According to r²SCAN+rVV10, O₅Si₂Tl₂ (space group P321, No. 150) has a formation energy of -2.2 eV/atom. According to HSE06+D3, Zn2P2SeS5 (space group P-1) has a formation energy of -0.5 eV/atom. According to r2SCAN meta-GGA, NiTa3S6 (space group P6322) has a formation energy of -1.2 eV/atom. At the r²SCAN+rVV10 level, BSnTa₃ (space group Cmcm, No. 63) shows a formation energy of -0.3 eV/atom. At the r2SCAN meta-GGA level, Ba₂CsH₅Pd (space group I4/mcm, No. 140) shows a formation energy of -0.5 eV/atom. According to DFT (PBE), HfMo₂ (space group Fd-3m, No. 227) has a formation energy of -0.2 eV/atom. Experimentally, it has a formation enthalpy of -19.2 kJ/mol (powder, high-temperature direct synthesis calorimetry). According to r²SCAN+rVV10, CNaY₃ (space group P-3m1, No. 164) has a formation energy of -0.2 eV/atom. At the DFT (PBE) level, IrNi₄Zr (space group F-43m, No. 216) shows a formation energy of -0.4 eV/atom. At the r2SCAN meta-GGA level, LaIr3Ga2 (space group P6/mmm) shows a formation energy of -0.7 eV/atom. According to vdW-DF-cx, Zr3ICl2 (space group C2/m) has a formation energy of -1.2 eV/atom. At the r2SCAN meta-GGA level, P₂Ru₃ (space group P-3m1, No. 164) shows a formation energy of -0.6 eV/atom. According to DFT (PBE), BaOs2Si2 (space group I4/mmm) has a formation energy of -0.4 eV/atom.